First-principles data

WMnCdI₇ (space group C2, #5) by r2SCAN+U+rVV10 → energy relative to competing phases 50 meV atom⁻¹
SmCuO3 (space group Pnma) by a study of an altermagnet's splitting in HSE06 (with r2SCAN's k-mesh correction) (remark: from a coarse k-mesh) → mean altermagnetic spin-splitting energy calculated with the HSE06 hybrid functional 0.014 eV
NaMnF₃ (sodium trifluoromanganate) (space group P1, #1) by hybrid DFT (HSE06) → volume 13.4 A^3/atom [observed: NaMnF3 (Pnma): volume = 12.76 Å³/atom (diffraction)]
K₃AuN₆ (space group P-3m1, #164) by hybrid DFT (HSE06) → calculated VBM–CBM gap 2.83 eV
U₂CsO₆ (space group Imma, #74) by r2SCAN+U → site magnetic moment (max.) 0.90 μ_B, magnetic polarization J 0.00 T, magnetic energy difference ΔE = E_other − EFM (lowest-energy other order) -4 meV per magnetic atom
RhNbO4 (space group P-1) by DFT (r2SCAN) → density 6.43 g/cc, energy relative to competing phases 36 meV atom⁻¹, E_coh per atom 5.91 eV/atom
CuTl₃BrCl₄ (space group C2/c, #15) by r2SCAN+rVV10 → formation energy per atom -0.99 eV/atom
MgCa₂P₂ (space group Pnma, #62), gap: HSE06, wavelength: 589, thickness: 500 by DFT (r2SCAN) → calculated Kane energy EP of the lowest direct interband transition 0.00 eV
Be₃Co₂Gd (space group P6/mmm, #191) by DFT (r2SCAN) → formation energy per atom -0.09 eV/atom
Zr8Ti (space group P-62m) by DFT (r2SCAN) → density 6.37 g/cc, energy relative to competing phases 22 meV atom⁻¹, E_coh per atom 5.56 eV/atom, DOS at the Fermi level 0.88 per eV per atom
NiLa₂Sb₂ (space group P6₃/mmc, #194) by DFT (r2SCAN) → formation energy per atom -1.18 eV/atom
ZnNa₂O₂ (space group P2₁/c, #14) by DFT (r2SCAN) → density 3.78 g/cc, energy relative to competing phases 9 meV atom⁻¹, E_coh per atom 3.39 eV/atom